Within GGA-PBEsol, LaPd2Pt2Ag (Imm2, no. 44) (remark: without LO-TO splitting) is found to have a top optical phonon of 267 cm-1. Within GGA-PBEsol, MgPbSn4Se5S (Pm, no. 6) (remark: doubtful: the cell and its end members may not have kept one structure) is found to have an energy of mixing from MgPbSn4Se6 and MgPbSn4S6 in the P2/m structure of 1.144 meV/atom. Within r²SCAN, RbIF (I4/mmm, no. 139) is found to have a volume of 30.5 Å³/atom. CaPbF6 (calcium hexafluoroplumbate(IV)) (Fm-3m, no. 225) was studied in r²SCAN, where its volume equals 20.0 Å³/atom. IrNi5 (Cmmm, no. 65) ((010) plane strained biaxially by -2.25%) was studied in r²SCAN (remark: without LO-TO splitting), where its top optical phonon equals 294 cm-1. BaSr2W2O9 (R3m, no. 160) was studied in LDA (remark: doubtful), where its hole mass (harmonic mean over directions) equals 1.418 m_e. Within GGA-PBEsol, YCd2NbO6 (R3, no. 146) (remark: without LO-TO splitting) is found to have a top optical phonon of 739 cm-1. Within r²SCAN, Ge5S3Se2 (R-3m, no. 166) is found to have an energy of formation of -0.14 eV/atom. Experimentally, ZrNi2Si2 (I4/mmm) has a volume of 13.61 Å³/atom (diffraction). Within HSE06, ZrNi2Si2 (Fmmm, no. 69) is found to have a volume of 13.5 Å³/atom. Within PET-OMat-S (machine-learned potential), CsYSe2 (R3m, no. 160) is found to have a bulk modulus of 34 GPa. Within HSE06, PtZnGe4N4 (P42/mcm) (remark: doubtful: two programs disagree under PBEsol) is found to have a lowest optical phonon at the zone centre (negative if imaginary) of -73.47 cm⁻¹. Sc2YAl3N6 (P3m1, no. 156) was studied in N12, where its volume equals 10.0 Å³/atom. RuAuF6 (R-3) was studied in GGA-PBEsol (remark: not the ground state), where its volume equals 14.7 Å³/atom. Within LDA, LuScTa2O8 (C2, no. 5) is found to have a hole mass (harmonic mean over directions) of 2.002 m_e. Sr2LaFe3O9 (P-3m1, no. 164) was studied in r²SCAN, where its lattice constant a equals 5.444 Å, its lattice constant c equals 6.662 Å, its density equals 6.076 g/cm³, its mean distance to the nearest neighbour equals 2.078 Å and its mean distance from Fe to its 6 nearest neighbours equals 1.925 Å. Within GGA-PBEsol, AuSb (Cmcm) is found to have a density of states within about 0.2 eV of the Fermi level of 0.370 states/eV per atom and a mean Fermi velocity of 8.280 10⁵ m/s. Within r²SCAN, RbInO2 (R3m, no. 160) (remark: doubtful) is found to have a hole mass (harmonic mean over directions) of 1.887 m_e. Within PET-OMAD-S (machine-learned potential), PdAuZn (I4mm, no. 107) (+2.25% (001) biaxial strain, out-of-plane dimension fixed) is found to have a lowest optical phonon at the zone centre (negative if imaginary) of 89.14 cm⁻¹. Rb7LiO4 (P-43m, no. 215) was studied in LDA (remark: doubtful: it includes the strain energy of another functional's geometry), where its energy of formation equals -1.26 eV/atom. Within HSE06, MgCdZn2S4 (P-42m, no. 111) ((001) plane strained biaxially by -1%) is found to have a lattice constant a of 5.520 Å, a lattice constant c of 5.715 Å, a density of 3.774 g/cm³, a mean distance to the nearest neighbour of 2.391 Å, a shortest distance from Cd to its first shell of neighbours of 2.519 Å and a longest distance from Cd to its first shell of neighbours of 2.519 Å. Within DD-r2SCANH, NaCd2GaSe4 (I-42m, no. 121) is found to have a calculated band gap of 2.51 eV. Cs2GeCl5Br (I4mm, no. 107) (+1.6% [110] uniaxial strain, lateral dimensions fixed) was studied in HISS, where its calculated band gap equals 3.87 eV. Within HSE06, CaAuPdGe2 (I-4m2) (remark: without LO-TO splitting) is found to have a top optical phonon of 235 cm-1. Within SCAN, CsY2TlSe4 (P-6m2, no. 187) is found to have an energy of formation of -1.79 eV/atom. AgHg2TlSe2S2 (Cm, no. 8) was studied in r²SCAN, where its volume equals 27.5 Å³/atom. Within LDA, CaMgScIn (F-43m, no. 216) is found to have a lowest optical phonon at the zone centre (negative if imaginary) of 128.7 cm⁻¹. Cd2Mg3S2Te3 (R3m, no. 160) ((0001) plane strained biaxially by -1%) was studied in HSE06, where its lattice constant a equals 4.337 Å, its lattice constant c equals 54.59 Å, its density equals 4.172 g/cm³, its mean distance to the nearest neighbour equals 2.646 Å, its shortest distance from Te to its first shell of neighbours equals 2.731 Å and its longest distance from Te to its first shell of neighbours equals 2.792 Å. HfZrCoNi (Amm2, no. 38) ((001) plane strained biaxially by +2%) was studied in r²SCAN, where its density of states within about 0.2 eV of the Fermi level equals 0.747 states/eV per atom, its mean Fermi velocity equals 3.197 10⁵ m/s, its energy relative to the unstrained cell equals 4.042 meV/atom and its mean in-plane stress, positive in tension equals 2.002 GPa. InGa3P4 (Pm, no. 6) was studied in r²SCAN (remark: without LO-TO splitting), where its top optical phonon equals 385 cm-1. Within LDA, CaPd2SiAs (I4mm, no. 107) is found to have a volume of 17.2 Å³/atom. Within GGA-PBEsol, Ti3HfAl8 (P3m1, no. 156) is found to have a bulk modulus of 119 GPa. In experiments on NiTa2O6 (tri-rutile, P42/mnm), the ordered moment is 1.93 μB (for Ni, 2 K, neutron powder diffraction). Within HSE06, NiTa2O6 (nickel tantalate) (C2/m, no. 12) is found to have a largest spin moment on one atom of 1.771 μB.